First-principles data

Cu3NbSe3Te [R3m, no. 160] was studied in r2SCAN+D3(BJ)-ATM, where its volume equals 23.1 Å³ per atom.
Ba2AgP [R3m] was studied in r2SCAN (remark: doubtful), where its harmonic mean of the directional hole effective masses equals 1.082 m0.
Within PBEsol, TiNi2Si2 [I4/mmm, no. 139] is found to have an elastic stiffness c33 of 310.9 GPa, an elastic stiffness c44 of 76.85 GPa, a VRH Poisson's ratio of 0.333, an isotropic aggregate VP of 6.827 km s⁻¹, a polycrystalline shear wave velocity of 3.417 km s⁻¹ and a Debye characteristic temperature from elastic data of 490.1 K.
Mn2FeSn [F-43m, no. 216] was studied in PBEsol (remark: doubtful), where its net magnetic moment μ equals 0.50 μB/atom. Measurements on Mn2FeSn (alloy, P63/mmc) find a saturation moment per atom of 1.045 μB (5 K, neutron powder diffraction).